Crystal & Space group & Theory & Remark & Volume [Å³ per atom] & expt. \\
\hline
α-GeSe & Pnma & PBE0 & - & 24 & volume = 22.91 Å³/atom (diffraction) \\
β-K3AlF6 & I4/m & LAK & - & 15 & - \\
BaV$_{2}$O$_{6}$·H$_{2}$O & #19 & DFT-HSE06 & - & 14 & - \\
gamma-silver tungstate & - & DFT (LDA) & - & 14 & - \\
defect chalcopyrite HgIn$_{2}$Te$_{4}$ & #82 & optB86b-vdW & - & 35 & volume = 33.81 Å³/atom (diffraction) \\
β-beryllium iodide & - & revTPSS & it relaxed far from the starting structure & 39 & volume = 33.01 Å³/atom (diffraction) \\
HoIr & #221 & optB86b-vdW & - & 19 & volume = 19.36 Å³/atom (diffraction) \\
Y$_{2}$Mo$_{4}$O$_{15}$ & #14 & r²SCAN+D3 & D3 may have made this false & 16 & volume = 15.79 Å³/atom (293 K, diffraction) \\
η-TiNi3 & P63/mmc & DFT-PBEsol & - & 11 & volume = 11.67 Å³/atom (diffraction) \\
Heusler Ni$_{2}$TiGa & - & DFT-HSE06 & - & 12 & volume = 12.71 Å³/atom (diffraction) \\
Ruddlesden–Popper Sr3Ti2O7 & I4/mmm & DFT-r2SCAN & - & 13 & volume = 12.92 Å³/atom (diffraction) \\
Pb$_{5}$S$_{2}$I$_{6}$ & #12 & revTPSS & - & 37 & volume = 35.26 Å³/atom (diffraction) \\
C14 zirconium dialuminide & - & PET-OMat (a learned potential that was trained on PBE), at its own relaxed structure and not DFT's & - & 18 & - \\
C14 CaMg$_{2}$ & - & DFT-PBEsol & - & 28 & volume = 28.62 Å³/atom (diffraction) \\
B11 TiAu & - & PBE0 & - & 17 & TiAu (Pm-3m): volume = 17.23 Å³/atom (diffraction) \\
GdIr$_{2}$ & #227 & PET-OMat (a learned potential that was trained on PBE), at its own relaxed structure and not DFT's & - & 18 & volume = 17.93 Å³/atom (diffraction) \\
Zn$_{2}$MoO$_{4}$(TeO$_{3}$) & #4 & RPBE & it relaxed far from the starting structure & 20 & volume = 14.14 Å³/atom (293 K, diffraction) \\
Na$_{6}$Si$_{3}$OS$_{8}$ & #14 & AM05 & - & 23 & - \\
lead (Pb) & #225 & DFT (LDA) & - & 29 & volume = 30.32 Å³/atom (diffraction) \\
D88 pentatitanium trisilicide & - & DFT (LDA) & - & 15 & volume = 15.57 Å³/atom (diffraction) \\
Co2MnGe & Fm-3m & DFT-r2SCAN & - & 11 & - \\
W18O49 & P2/m & DFT-PBEsol & - & 13 & volume = 13.16 Å³/atom (diffraction) \\
Ba$_{2}$V$_{4}$Te$_{3}$O$_{18}$ & #15 & optB88-vdW & - & 15 & volume = 15.09 Å³/atom (293 K, diffraction) \\
cubic sodium bromate & P2$_{1}$3 & rVV10 & - & 15 & volume = 15.09 Å³/atom (diffraction) \\
Sr(N3)2 & Fddd & r²SCAN+D4 & - & 15 & - \\
zero-dimensional perovskite Cs4PbBr6 & R-3c & rev-vdW-DF2 & - & 42 & volume = 42.74 Å³/atom (293 K, diffraction) \\
Ta$_{4}$AlC$_{3}$ & #194 & r²SCAN-L & - & 13 & volume = 12.64 Å³/atom (293 K, diffraction) \\
antifluorite sodium oxide & - & BEEF-vdW & - & 15 & volume = 14.25 Å³/atom (diffraction) \\
Rh$_{2}$TiSn & #139 & rev-vdW-DF2 & - & 16 & - \\
nickel orthoborate kotoite & - & PBE+D3 & D3 may have made this false & 9 & volume = 9.07 Å³/atom (diffraction) \\
RbAuI3 & C2/m & RPBE & it relaxed far from the starting structure & 56 & volume = 40.85 Å³/atom (295 K, diffraction) \\
1T-zirconium diselenide & - & DFT (LDA) & - & 23 & - \\